Calculated properties

According to r2SCAN meta-GGA, Tl3TaS4 [R3c] has a computed band gap of 3.04 eV. In experiments on Tl3TaS4 (I-43m), the optical gap is 2.6 eV (optical transmittance edge).
At the r2SCAN meta-GGA level, K2PdCl6 [I4/mmm] shows an average volume per atom of 25.2 Å³ per atom. In the lab, K2PdCl6 (Fm-3m) shows a volume of 24.86 Å³/atom (diffraction).
According to r2SCAN meta-GGA, LiSr2Ag [Fm-3m] has a mass per unit volume of 3.69 g/cm3, an energy relative to competing phases of 64 meV/atom, an atomization energy per atom of 2.09 eV/atom and a density of states at the Fermi energy of 0.99 per eV per atom.
At the r2SCAN+rVV10 level, Ba3FeS5 [P-6] shows a mass per unit volume of 4.70 g/cm3, an energy relative to competing phases of 77 meV/atom and an atomization energy per atom of 4.75 eV/atom.
At the a learned potential, at 300 K with vibrations, on a structure that the potential relaxed and DFT didn't level, LaCeTeF4 [P63mc] shows a mean atomic volume at T = 300 K from a machine-learned force field with lattice vibrations of 17.65 Å³ per atom.
According to r2SCAN meta-GGA, strontium azide [I4/mmm] has a computed smallest direct gap of 3.32 eV.
At the DFT (PBE) level, LuIrF6 [R-3] shows a ΔEf of -2.62 eV/atom.
According to r2SCAN meta-GGA, NaMn3V4O12 [Im-3] has a ΔEf of -2.44 eV/atom.
According to r2SCAN meta-GGA, NiMn(PO4)2 [C2/m] has a ΔEf of -2.07 eV/atom.
According to r2SCAN meta-GGA, KCrAs2S7 [C2] has a ΔEf of -0.51 eV/atom.
At the r2SCAN+U+rVV10 level, FeMoCl4 [P-42c] shows an average volume per atom of 25.6 Å³ per atom.
According to optB86b-vdW, boron trifluoride [Cmcm] has a ΔEf of -2.86 eV/atom.